Calculated properties

BEEF-vdW run on CsMnBr3 (space group P63/mmc) finished: calculated lowest direct bandgap = 2.51 eV
MS2 run on Br2 La1 S2 Sb1 (space group P21/c, #14) finished: calculated lowest direct bandgap = 2.55 eV
B3LYP run on bytízite (Cu3SbSe3) finished: calculated lowest direct bandgap = 2.09 eV
HSE06+D3 run on O4 Se1 Sr1 (space group P21/c, #14) finished: calculated lowest direct bandgap = 6.20 eV
rev-vdW-DF2 run on cyclohexasulfur (S) finished: calculated lowest direct bandgap = 1.93 eV
HSE06 run on O7 P2 Si1 (space group Pa-3, #205) finished: calculated lowest direct bandgap = 7.97 eV
revPBE run on I4 Se1 Tl6 (space group P4/mnc, #128) (remark: it relaxed far from the starting structure) finished: calculated lowest direct bandgap = 2.08 eV [experiment: band gap 1.86 eV (tetragonal, direct)]
HSE06 run on Au1 Cl4 Rb1 (space group C2/c, #15), on the r2SCAN+rVV10 structure finished: calculated lowest direct bandgap = 3.19 eV
B3LYP run on Ba2 In1 Se5 Sm1 (space group Cmc21, #36) (remark: 4f levels left out) finished: calculated lowest direct bandgap = 2.32 eV
HSE06+D3 run on trirutile ZnTa2O6 finished: calculated lowest direct bandgap = 4.59 eV [experiment: ZnTa2O6 (Pbcn): band gap 4.36 eV]
r2SCANh run on Eu1 Se2 (space group I4/mcm, #140) finished: calculated lowest direct bandgap = 1.07 eV
MS2 run on Ba2BiInS5 (space group Cmc21) finished: calculated lowest direct bandgap = 2.11 eV
mTASK run on Sr2Bi2O5 (space group Pnma), on the r2SCAN structure finished: calculated lowest direct bandgap = 3.62 eV
HSE06, corrected for spin-orbit coupling run on ZrGeTe4 (space group Cmc21) finished: calculated lowest direct bandgap = 0.90 eV
r²SCAN run on K2Hg(CN)4 (space group Fd-3m) finished: calculated lowest direct bandgap = 6.42 eV
rVV10 run on 1T-VCl2 finished: calculated lowest direct bandgap = 1.56 eV
HSE06+D3 run on anglesite (PbSO4) (remark: D3 may have made this false) finished: calculated lowest direct bandgap = 5.79 eV
SCAN run on chalcopyrite MnGeAs2 finished: calculated lowest direct bandgap = 1.27 eV
B3LYP run on topaz-OH (Al2SiO4(OH)2) (space group Pnma, #62) finished: calculated lowest direct bandgap = 7.75 eV
HSE06 run on Cs1 Dy1 Te3 Zn1 (space group Cmcm, #63), on the r2SCAN+rVV10 structure (remark: 4f levels left out) finished: calculated lowest direct bandgap = 2.09 eV [experiment: band gap 2.12 eV (orthorhombic, approximate)]
DD-r2SCANH with spin-orbit coupling run on zinc-blende GaSb (space group F-43m), on the r2SCAN+rVV10 structure finished: calculated lowest direct bandgap = 0.57 eV [experiment: band gap 0.72 eV (zinc blende, 300 K, optical absorption)]
r2SCANh run on fluorite CdF2 (space group Fm-3m, #225) finished: calculated lowest direct bandgap = 5.39 eV [experiment: smallest direct gap 8.4 eV]
HSE06 run on γ-Ag2WO4 (space group Fd-3m) finished: calculated lowest direct bandgap = 3.37 eV [experiment: band gap 3.21 eV (powder, diffuse reflectance)]
CAM-B3LYP run on tetragonal BaTiO3 (space group P4mm), on the r2SCAN structure finished: calculated lowest direct bandgap = 6.78 eV [experiment: smallest direct gap 3.05 eV (tetragonal, single crystal, 298 K, from k^2 extrapolation, optical absorption edge)]